Formula; Space group; Case; Method; Remark; Result; observed
AgInSn2; P-6m2; -; r2SCAN+rVV10; doubtful; near-Fermi-level density of states (DOS, window half-width ≈ 0.2 eV) 0.411 states/eV per atom; -
γ-TiCu; P4/nmm; at 15 GPa; DFT-LDA; -; "near-Fermi-level density of states (DOS, window half-width ≈ 0.2 eV) 0.537 states/eV per atom; mean Fermi velocity ⟨vF⟩ 4.319 10⁵ m/s"; -
TiCoNiSi6; P3m1; +3% [0001]/[11-20] shear strain; DFT (PBEsol); -; "near-Fermi-level density of states (DOS, window half-width ≈ 0.2 eV) 0.254 states/eV per atom; E(ε) − E(0) 4.140 meV atom⁻¹; shearing stress 3.204 GPa"; -
PtNi3Ge2Si2; Pm; -4.5% [001] uniaxial strain; DFT (PBE); -; "near-Fermi-level density of states (DOS, window half-width ≈ 0.2 eV) 0.287 states/eV per atom; E(ε) − E(0) 11.96 meV atom⁻¹; tension-positive uniaxial stress -6.002 GPa"; -
HfNiGe2; Pmc21; -; DFT-LDA; -; near-Fermi-level density of states (DOS, window half-width ≈ 0.2 eV) 0.562 states/eV per atom; -
Ni2TeSe; P-6m2; -; DFT (PBEsol); -; "near-Fermi-level density of states (DOS, window half-width ≈ 0.2 eV) 0.615 states/eV per atom; mean Fermi velocity ⟨vF⟩ 4.342 10⁵ m/s"; -
Cr3MnSe4; P2/m; -; RPBE; -; "near-Fermi-level density of states (DOS, window half-width ≈ 0.2 eV) 0.757 states/eV per atom; spin polarization P close to the Fermi level -19.08 %; max. atomic spin moment ms 3.729 μ_B"; -
Hg2SSe; Amm2; -; rVV10; -; "near-Fermi-level density of states (DOS, window half-width ≈ 0.2 eV) 0.397 states/eV per atom; mean Fermi velocity ⟨vF⟩ 5.318 10⁵ m/s"; -
AgPb3; I4/mmm; (100)-plane biaxial strain: -0.75%; DFT (PBE); -; "near-Fermi-level density of states (DOS, window half-width ≈ 0.2 eV) 0.434 states/eV per atom; mean Fermi velocity ⟨vF⟩ 9.557 10⁵ m/s; E(ε) − E(0) 0.337 meV atom⁻¹; direction-averaged in-plane stress σip (positive for tension) -0.207 GPa"; -
HfTe2; P-3m1; -; PBE+D3(BJ); -; "near-Fermi-level density of states (DOS, window half-width ≈ 0.2 eV) 0.294 states/eV per atom; mean Fermi velocity ⟨vF⟩ 5.107 10⁵ m/s"; -
B2 NiAl; Pm-3m; -; DFT (PBE); -; "near-Fermi-level density of states (DOS, window half-width ≈ 0.2 eV) 0.431 states/eV per atom; mean Fermi velocity ⟨vF⟩ 6.809 10⁵ m/s; Voigt–Reuss–Hill shear modulus 69.57 GPa; Young's modulus (Voigt–Reuss–Hill average) 182.0 GPa; C11 199.4 GPa; C12 136.8 GPa"; shear modulus 71.5 GPa (polycrystal, 295 K), Young's modulus 188 GPa, C11 204.6 GPa (single crystal), C12 135.4 GPa (single crystal)
BiNbSe4; P-6m2; -; LDA (VWN); -; near-Fermi-level density of states (DOS, window half-width ≈ 0.2 eV) 0.853 states/eV per atom; -
Pt2Ir2SiGe3; Pm; -; DFT (PBEsol); -; near-Fermi-level density of states (DOS, window half-width ≈ 0.2 eV) 0.152 states/eV per atom; -
TiNbCo6; P4/mmm; +1.5% biaxial strain parallel to (001), zero out-of-plane strain; DFT (PBEsol); -; "near-Fermi-level density of states (DOS, window half-width ≈ 0.2 eV) 1.187 states/eV per atom; E(ε) − E(0) 7.906 meV atom⁻¹; direction-averaged in-plane stress σip (positive for tension) 7.742 GPa"; -
CaCuSe2; P4/mmm; -; MS2; -; "near-Fermi-level density of states (DOS, window half-width ≈ 0.2 eV) 0.261 states/eV per atom; mean Fermi velocity ⟨vF⟩ 7.710 10⁵ m/s"; -
NbCr2Si6; C222; -; DFT (PBE); -; near-Fermi-level density of states (DOS, window half-width ≈ 0.2 eV) 0.445 states/eV per atom; -